We ran DFT-PBE on CsInCl2 in Cmcm and found that its a-axis length is 4.421 angstrom, its b is 22.11 angstrom, its lattice constant c is 6.202 angstrom, its density is 3.491 g/cm^3, its average nearest-neighbor distance ⟨d$_{NN}$⟩ is 3.171 angstrom and its minimum first-shell distance around Cl is 3.008 angstrom. When monoclinic PtTe$_{4}$V in P2/m (at a pressure of 6 GPa) is calculated with DFT-PBEsol, the a-axis length is 5.429 angstrom, the b is 3.731 angstrom, the lattice constant c is 6.713 angstrom, the density is 9.239 g/cm^3, the average nearest-neighbor distance ⟨d$_{NN}$⟩ is 2.644 angstrom and the minimum first-shell distance around Pt is 2.637 angstrom. When orthorhombic Cu$_{3}$Ni$_{3}$Sn$_{2}$ in Pmm2 ((100) in-plane biaxial strain of +1%) is calculated with DFT-r2SCAN, the a-axis length is 4.227 angstrom, the b is 5.430 angstrom, the lattice constant c is 4.655 angstrom, the density is 9.390 g/cm^3, the average nearest-neighbor distance ⟨d$_{NN}$⟩ is 2.584 angstrom and the minimum first-shell distance around Ni is 2.586 angstrom. When γ-lithium phosphate is calculated with DFT-PBEsol, the a-axis length is 10.48 angstrom, the b is 6.104 angstrom, the lattice constant c is 4.918 angstrom, the density is 2.445 g/cm^3, the average nearest-neighbor distance ⟨d$_{NN}$⟩ is 1.691 angstrom and the minimum first-shell distance around O is 1.549 angstrom. Measurements on Li3PO4 (Pnma) find a = 10.461, b = 6.111, c = 4.921 Å (diffraction, on the paper's own axes) and a density of 2.45 g/cm³ (orthorhombic (S1_2)). When tetragonal CaO$_{3}$SnZn in P4mm is calculated with rev-vdW-DF2, the a-axis length is 3.941 angstrom, the lattice constant c is 12.06 angstrom, the density is 4.827 g/cm^3, the average nearest-neighbor distance ⟨d$_{NN}$⟩ is 2.133 angstrom, the minimum first-shell distance around Ca is 2.265 angstrom and the longest Ca–X distance (X = first-shell neighbor) is 2.267 angstrom. We ran DFT (LDA) on monoclinic AlGeO$_{6}$Si in P2 ((001) in-plane biaxial strain of -0.8%) and found that its a-axis length is 5.159 angstrom, its b is 5.873 angstrom, its lattice constant c is 5.275 angstrom, its density is 2.626 g/cm^3, its average nearest-neighbor distance ⟨d$_{NN}$⟩ is 1.661 angstrom and its minimum first-shell distance around Ge is 1.723 angstrom. When orthorhombic Ba$_{2}$InSe$_{5}$Y in Cmc2$_{1}$ ((001) in-plane biaxial strain of -1%) is calculated with DFT-r2SCAN, the a-axis length is 4.245 angstrom, the b is 18.81 angstrom, the lattice constant c is 13.56 angstrom, the density is 5.357 g/cm^3, the average nearest-neighbor distance ⟨d$_{NN}$⟩ is 2.809 angstrom and the minimum first-shell distance around Ba is 3.273 angstrom. In the lab, Ba2InSe5Y (Cmc21) shows a = 4.252, b = 18.74, c = 13.271 Å (153 K, diffraction, on the paper's own axes). We ran DFT-PBEsol on orthorhombic Pb$_{2}$S$_{6}$SnTi in Amm2 and found that its a-axis length is 8.117 angstrom, its b is 7.290 angstrom, its lattice constant c is 9.199 angstrom, its density is 4.719 g/cm^3, its average nearest-neighbor distance ⟨d$_{NN}$⟩ is 2.412 angstrom and its minimum first-shell distance around Ti is 2.215 angstrom. We ran PBE+U on orthorhombic F$_{6}$FeGaRb in Imma and found that its a-axis length is 7.283 angstrom, its b is 7.528 angstrom and its lattice constant c is 10.52 angstrom. We ran DFT-PBE on SiGe7 in Pmm2 and found that its a-axis length is 4.039 angstrom, its b is 13.31 angstrom, its lattice constant c is 6.988 angstrom, its density is 4.744 g/cm^3, its average nearest-neighbor distance ⟨d$_{NN}$⟩ is 2.463 angstrom and its minimum first-shell distance around Si is 2.400 angstrom. When monoclinic B$_{8}$CrMn in P2/m is calculated with DFT-PBEsol, the a-axis length is 4.633 angstrom, the b is 2.875 angstrom, the lattice constant c is 5.395 angstrom, the density is 4.470 g/cm^3, the average nearest-neighbor distance ⟨d$_{NN}$⟩ is 1.780 angstrom and the conventional unit cell angle β is 90.09 °. When orthorhombic GeO$_{8}$Si$_{2}$Sn in Pmmm is calculated with DFT-PBE, the a-axis length is 2.886 angstrom, the b is 6.297 angstrom, the lattice constant c is 6.374 angstrom, the density is 5.383 g/cm^3 and the average nearest-neighbor distance ⟨d$_{NN}$⟩ is 1.847 angstrom. When rhombohedral AlGaNP in R3m (at a pressure of 10 GPa) is calculated with DFT-PBE, the a-axis length is 3.436 angstrom, the lattice constant c is 17.21 angstrom, the density is 4.012 g/cm^3, the average nearest-neighbor distance ⟨d$_{NN}$⟩ is 2.003 angstrom, the minimum first-shell distance around Ga is 2.062 angstrom and the longest Ga–X distance (X = first-shell neighbor) is 2.291 angstrom. We ran DFT-PBE on hexagonal Ba$_{2}$Hf$_{2}$Se$_{3}$Te$_{3}$ in P$\bar{6}$m2 (at a pressure of 4 GPa) and found that its a-axis length is 7.319 angstrom, its lattice constant c is 6.316 angstrom, its density is 7.091 g/cm^3, its average nearest-neighbor distance ⟨d$_{NN}$⟩ is 2.910 angstrom, its minimum first-shell distance around Hf is 2.659 angstrom and its longest Hf–X distance (X = first-shell neighbor) is 3.295 angstrom. We ran DFT-r2SCAN on orthorhombic Si$_{4}$Ti$_{3}$W in Pmm2 and found that its a-axis length is 3.003 angstrom, its b is 8.127 angstrom, its lattice constant c is 4.835 angstrom, its density is 6.188 g/cm^3, its average nearest-neighbor distance ⟨d$_{NN}$⟩ is 2.616 angstrom and its minimum first-shell distance around Si is 2.592 angstrom. We ran rVV10 on monoclinic iron phosphorus trisulfide (FePS$_{3}$) in C2/m and found that its a-axis length is 5.950 angstrom, its b is 10.35 angstrom, its lattice constant c is 6.689 angstrom, its density is 3.094 g/cm^3, its average nearest-neighbor distance ⟨d$_{NN}$⟩ is 2.149 angstrom and its conventional unit cell angle β is 107.5 °. Experiment gives it a = 5.947, b = 10.3, c = 6.722 Å (monoclinic C2/m layered, diffraction, on the paper's own axes) and a density of 3.1 g/cm³ (X-ray density, X-ray diffraction).